Calculated properties

HoBi (Fm-3m) by GGA-PBEsol (remark: doubtful) -> density of states within about 0.2 eV of the Fermi level 2.719 states/eV per atom, mean Fermi velocity 1.168 10⁵ m/s
barium hafnium sulfide (BaHfS3) (#194) by MACE-MPA-0 (machine-learned potential) -> formation energy -1.8 eV per atom
sodium vanadium chromium oxide (NaVCr3O8) (#8) by PBE+U -> formation energy -2.2 eV per atom
GaAlN2 (C2) by GGA-PBEsol -> lattice constant a 9.532 Å, lattice constant b 5.704 Å, lattice constant c 5.576 Å, density 4.919 g/cm³, mean distance to the nearest neighbour 1.895 Å, β of the conventional cell 123.6 °
ZrGe3O8 (#21) by GGA-PBE -> computed band gap 2.3 eV
Ga4Te2SeS, sheet, -1% uniaxial strain along a shortest lattice vector by DFT-LDA -> ionization potential 5.5 eV
titanium vanadium niobium oxide (TiV2NbO8) (#12), ε_biax = +2.4% in the (010) plane, all other strains zero by GGA-PBEsol -> computed band gap 0.0 eV
FeSr2TeO6 (#225) by r²SCAN+rVV10 -> net magnetic moment 0.4 μB per atom
SnZrSSe3 (#156), (0001) biaxial strain, ε = +2.4% by GW (G0W0@PBE) -> computed smallest direct gap 1.730 eV
La2FeScO6 (R-3) by r²SCAN (remark: not the ground state) -> largest spin moment on one atom 4.116 μB
cadmium tin magnesium oxide (CdSnMgO3) (#99) by CHGNet 0.3.0+D3(BJ) (machine-learned potential) -> volume 14 Å³ per atom
indium gallium aluminum phosphide (InGaAl2P4) (#160), (0001) biaxial strain, ε = -2% by PET-OMAD-S (machine-learned potential) -> energy relative to the unstrained cell 8.943 meV/atom, mean in-plane stress, positive in tension -3.424 GPa
delta-TiN by r²SCAN -> density of states within about 0.2 eV of the Fermi level 0.406 states/eV per atom, mean Fermi velocity 7.320 10⁵ m/s, shear modulus (Hill average) 200.3 GPa, Young's modulus (Hill average) 490.7 GPa, elastic constant C11 616.5 GPa, elastic constant C12 137.3 GPa [experiment: shear modulus 173 GPa (Brillouin scattering), Young's modulus 345 GPa, C11 625 GPa (cubic), C12 165 GPa (cubic)]
HfGeO4 (#88), [100]–[001] shear strain: +4.5% by r²SCAN -> energy relative to the unstrained cell 5.503 meV/atom, shear stress 3.783 GPa
tantalum niobium molybdenum phosphide (TaNbMoP3) (#146) by SevenNet-0 (machine-learned potential) -> elastic constant C44 94.93 GPa, Poisson's ratio (Hill average) 0.328, longitudinal speed of sound in a polycrystal 5.856 km/s, transverse speed of sound in a polycrystal 2.962 km/s, elastic Debye temperature 396.2 K
V-W compound VW (#65), (001) biaxial strain, ε = +2% by revPBE -> density of states at the Fermi level 0.974 states/eV per atom, mean Fermi velocity 4.629 10⁵ m/s, energy relative to the unstrained cell 12.67 meV/atom, mean in-plane stress, positive in tension 6.756 GPa
Ca-Cd-Sn compound CaCdSn2 (#123) by DFT-LDA -> density of states within about 0.2 eV of the Fermi level 0.413 states/eV per atom
manganese vanadium phosphide (MnVP2) (#31), [100] axis strained uniaxially by -1% by RPBE -> density of states within about 0.2 eV of the Fermi level 0.756 states/eV per atom
Ag-Cu-Sn compound Ag5Cu2Sn5 (#156) by rev-vdW-DF2 -> density 8.560 g/cm³, mean distance to the nearest neighbour 2.869 Å, lattice constant a 3.174 Å, lattice constant c 28.02 Å, mean distance from the Sn site to its first shell of neighbours 3.149 Å
lautite (CuAsS) (#62) by DFT-LDA -> volume 18 Å³ per atom [experiment: volume 19.35 Å³/atom (298 K, diffraction)]
cubic perovskite AlLaO3 by SevenNet-l3i5 (machine-learned potential) -> lowest optical phonon at the zone centre (negative if imaginary) 119.6 cm⁻¹
VGeSi (#99) by MACE-MPA-0 (machine-learned potential) (remark: without LO-TO splitting) -> highest zone-center phonon frequency 370 cm⁻¹
KNaSbNbO6 (F-43m), +3% biaxial strain in the (110) plane, other dimensions held by PET-OMAD-S (machine-learned potential) -> energy relative to the unstrained cell 26.14 meV/atom, mean in-plane stress, positive in tension 10.45 GPa
cubic VN by DFT-LDA -> density of states within about 0.2 eV of the Fermi level 0.839 states/eV per atom, mean Fermi velocity 4.359 10⁵ m/s
Ni3MoGe2Si2 (#6) by GGA-PBE -> formation energy -0.2 eV per atom
Mn-Co-Pd-Ni compound MnCoPdNi (#25) by GGA-PBEsol -> volume 12 Å³ per atom
sodium manganese zirconium fluoride (NaMnZrF7) (#63) by PBE+U -> formation energy -3.5 eV per atom
BN (#187), at 1 gigapascals by GFN1-xTB (tight binding) -> volume 9 Å³ per atom [experiment: BN (F-43m) at ambient pressure: volume 5.91 Å³/atom (diffraction)]
SiC (#156) by GFN1-xTB (tight binding) -> volume 12 Å³ per atom [experiment: SiC (R3m): volume 10.33 Å³/atom (diffraction)]
Cd5SSe2Te2 (#160), [0001] axis strained uniaxially by -1% by Stillinger-Weber (force field) -> energy relative to the unstrained cell 0.714 meV/atom, uniaxial stress, positive in tension -0.776 GPa
La2YAl3O9 (Cmmm), +0.8% biaxial strain in the (001) plane by GGA-PBE -> computed smallest direct gap 3.405 eV
Hg2Cd3S3Se2 (#160) by PET-MAD-S 1.6+D3(BJ) (machine-learned potential) -> shear modulus (Hill average) 13.04 GPa, Young's modulus (Hill average) 36.30 GPa, elastic constant C11 78.44 GPa, elastic constant C12 46.76 GPa, elastic constant C13 42.46 GPa, elastic constant C33 82.33 GPa